DFT results

HSE06@PBE predicts that monoclinic ZrO2 (space group P21/c) (-3% uniaxial strain along [001]) has a calculated energy gap of 5.75 eV. Measurements on unstrained ZrO2 (P21/c) find a band gap of 5.5 eV. DFT-HSE06 predicts that LaNiSn (space group P63/mmc) has a calculated energy gap of 0.00 eV. In the lab, LaNiSn (Pnma) shows a band gap of 0 eV (a metal, no gap). DFT-PBEsol predicts that Ti<sub>3</sub>Rh<sub>2</sub>Cu<sub>2</sub>Al (space group Pmm2) (+2.4% biaxial strain in (001), no Poisson relaxation) has a calculated energy gap of 0.00 eV. DFT-PBEsol gives Al<sub>8</sub>N<sub>2</sub>P<sub>4</sub>SbAs (space group Fmm2) (+4.5% uniaxial deformation along [001]) a calculated energy gap of 0.00 eV. GAM gives Fe<sub>6</sub>SnGe (space group P4/mmm) a calculated energy gap of 0.00 eV. r²SCANh gives Pb<sub>4</sub>Zn<sub>4</sub>Se<sub>2</sub>Te<sub>3</sub>S<sub>3</sub> (space group Pm) (in the unit cell of Pb<sub>4</sub>Sn<sub>4</sub>Se<sub>2</sub>Te<sub>3</sub>S<sub>3</sub>) (remark: doubtful: a control may not isolate what it is meant to, or may not be quite as described) a calculated energy gap of 1.22 eV. DFT-HSE06 predicts that KAuS<sub>2</sub>O<sub>8</sub> (space group P-1) has a calculated energy gap of 3.48 eV. DFT (LDA) gives Mg2GeSiO6 (space group Cc) (-2.4% uniaxial strain along [001]) a calculated energy gap of 3.45 eV.